First-principles data

Zn₂AsCl (space group Pbam, #55)
functional: r2SCAN+rVV10
formation energy: -0.64 eV per atom

Ag₂₄PoS₇Br₈ (space group P-1, #2)
functional: r2SCANh
formation energy: -0.26 eV per atom

NaLiMg₂Zn₂Al₂Te₈ (space group P-4, #81)
functional: r²SCAN
formation energy: -0.80 eV per atom

La₁₂BiMg₃Al₅Se₂₇ (space group P1, #1)
functional: r²SCAN
formation energy: -1.87 eV per atom

Cu5PdSe4 (space group P-4)
functional: r²SCAN
formation energy: -0.21 eV per atom

FrPrF₄ (space group Pnma, #62)
functional: r2SCAN+rVV10
formation energy: -3.95 eV per atom

Zr₅Al₂C₃ (space group R-3m, #166)
functional: r²SCAN
formation energy: -0.81 eV per atom

Hf₄CdB₆Bi (space group P3m1, #156)
functional: PBEsol
formation energy: -0.80 eV per atom

BaNi2Co2O8 (space group P2/m)
functional: r2SCAN+U+rVV10
formation energy: -1.34 eV per atom

TiZnAl2 (space group P4/mmm)
functional: revTPSS
formation energy: -0.40 eV per atom
experimental value: TiZnAl2 (alloy, Pm-3m): formation enthalpy = -0.3628 eV/atom (300 K, direct drop calorimetry)

Mg2SbBO6 (space group Pnma)
functional: r²SCAN
formation energy: -2.43 eV per atom

Ba₂ZnO₂Te (space group P4/mmm, #123)
functional: HSE06
formation energy: -2.00 eV per atom

AcRhSi₃ (space group C2/m, #12)
functional: r²SCAN
formation energy: -0.72 eV per atom

TiNb15Co16Ge12Si4 (space group I-43m)
functional: revTPSS
formation energy: -0.56 eV per atom

Ag₂Al₂TeS₃ (space group C2, #5)
functional: r2SCANh
formation energy: -0.81 eV per atom

Lu₂NiAl (space group Fm-3m, #225)
functional: r²SCAN
formation energy: -0.36 eV per atom